tetragonal Ru2InSn [P4/mmm] by DFT-LDA (remark: without LO-TO splitting) => ω_max(Γ) 234 cm^-1
tetragonal LiZn2InSe4 [I-42m] by HISS => Debye temperature derived from elastic moduli 251.1 K
8H-silicon carbide [P63mc], +3% uniaxial strain along [1-100], other dimensions held by r2SCAN+D3(BJ)-ATM (remark: without LO-TO splitting) => ω_max(Γ) 954 cm^-1 [experiment: unstrained SiC (3-layer polytype, F-43m): highest zone-centre phonon 795 cm⁻¹ (Raman)]
Cu3Al2GaS6 [C2/m] by r²SCAN (remark: doubtful) => electron band mass 0.36 m_0
In2PAs [P3m1], -2.4% biaxial strain in the (0001) plane by SevenNet-0 (machine-learned potential) (remark: without LO-TO splitting) => ω_max(Γ) 308 cm^-1
rhombohedral GdFClI [R3m] by HSE06+D3(BJ) => magnetic moment per atom 1.75 Bohr magnetons per atom
monoclinic AlB4N3P2 [Cm] by GGA-PBEsol => mean density of states in a window of roughly ±0.2 eV centred on EF 0.161 states/eV per atom
tetragonal Mg2La3In [P4/mmm] by HSE (remark: doubtful: it includes the strain energy of another functional's geometry) => heat of formation -0.32 eV/atom